{"compound": "Ni2CuSi4", "space_group": "R-3m", "method": "Meep, on r²SCAN", "WGP extinction ratio at 193 nm [dB]": 20.5, "wire-grid polarizer transmittance at 193 nm [%]": 32}
{"compound": "ordered ZnSe0.8S0.2", "space_group": "No. 82", "system": "temperature: 300", "method": "r2SCAN", "lattice thermal conductivity along the most conductive direction at 300 K (BTE, r2SCAN) [W/mK]": 16.10, "isotopically pure average lattice thermal conductivity at 300 K (r2SCAN, BTE) [W/mK]": 16.46, "4-phonon to total scattering rate ratio for heat-carrying modes (phonon BTE, r2SCAN, 300 K) [%]": 12.8, "κ-weighted median phonon MFP (r2SCAN, BTE, 300 K) [nm]": 253.4, "κ_ph,a (300 K, r2SCAN BTE) [W/mK]": 16.10, "r2SCAN lattice thermal conductivity κ_L in the b direction at 300 K from the phonon Boltzmann equation [W/mK]": 16.10}
{"compound": "ZnS", "space_group": "No. 180", "system": "temperature: 600, bands: hse06, doping: 20", "method": "r²SCAN's bands fitted to HSE06's (with spin-orbit coupling)", "band gap (+) or band overlap (−) of the band structure used, in HSE06 with SOC [eV]": 2.89}
{"compound": "stannite Cu2ZnSiTe4", "space_group": "No. 121", "method": "HSEsol", "atomic volume [Å^3/atom]": 26}
{"compound": "LiBe4P3", "space_group": "No. 63", "method": "HSE06", "atomic volume [Å^3/atom]": 13}
{"compound": "Bi4GeSe7", "space_group": "No. 164", "system": "(10-13) surface plane", "method": "r²SCAN+rVV10", "E_surf [J m⁻²]": 0.5}
{"compound": "orthorhombic InVO4", "experimental value": "volume = 13.53 Å³/atom (diffraction)", "method": "r2SCAN", "atomic volume [Å^3/atom]": 14}
{"compound": "CaFe2O4-type BaDy2O4", "method": "r2SCAN", "crystal density [g/cc]": 8.04, "decomposition energy ΔE_d (compound minus competing phases) [meV atom⁻¹]": -26}
{"compound": "LiInTe2", "space_group": "No. 122", "method": "HSE06+D3", "ω_max(Γ) in HSE06 without LO-TO splitting [cm⁻¹]": 373, "Raman scattering efficiency of the strongest peak above 50 cm⁻¹ (HSE06) [10⁻⁹ per cm and steradian]": 2810.5, "HSE06 area fraction of the strongest peak in the Raman spectrum [%]": 43, "HSE06 Raman efficiency summed over all non-longitudinal modes above 50 cm⁻¹ [10⁻⁹ per cm and steradian]": 6485.8, "frequency of the highest-intensity Raman-active mode at the HSE06 level [cm⁻¹]": 123}
{"compound": "Fe5Co4", "space_group": "I4/mmm", "method": "r2SCAN", "crystal density [g/cc]": 8.33, "decomposition energy ΔE_d (compound minus competing phases) [meV atom⁻¹]": 53, "cohesive energy [eV/atom]": 4.85, "density of states at the Fermi level [per eV per atom]": 0.43}
{"compound": "BiRu2O6", "space_group": "P-31m", "method": "r2SCAN", "largest local moment [Bohr magnetons]": 1.29, "magnetization [T]": 0.00, "energy of the lowest non-ferromagnetic order relative to the ferromagnetic state [meV per magnetic atom]": -39}
{"compound": "Si2BP", "space_group": "No. 122", "method": "AMSET without the carriers' screening of phonons (r²SCAN's bands fitted to HSE06's, with spin-orbit coupling)", "p-type carrier mobility at 900 K computed with AMSET [cm² V⁻¹ s⁻¹]": 115, "p-type PF_max (AMSET, 900 K) [μW/(cm K²)]": 94.1, "Seebeck coefficient calculated with AMSET at 900 K and a hole concentration of 10¹⁹ cm⁻³ [μV/K]": 468, "ZT_max (p-type, T = 900 K, κ_ph assumed)": 2.42, "AMSET-calculated p-type mobility at 900 K along the axis with the second-highest mobility [cm² V⁻¹ s⁻¹]": 120, "hole POP scattering rate at 900 K (undoped crystal) [per ps]": 27.3}
{"compound": "Ca5VO6", "space_group": "C2/m", "method": "Boltzmann equation in the hybrid HSE06", "average phonon linewidth as a percentage of frequency at 300 K from a BTE calculation at the HSE06 level [%]": 1.46}
{"compound": "ε-FeO(OH)", "method": "r²SCAN+U", "computed energy band gap [eV]": 2.2}
{"compound": "CaY3In4", "space_group": "No. 166", "system": "(02-21) surface plane", "method": "r²SCAN+rVV10", "WF [eV]": 3.4}
{"compound": "SrCaCu(PO4)2", "space_group": "P-1", "method": "r²SCAN+U", "magnetic moment per atom [μB per atom]": 0.0}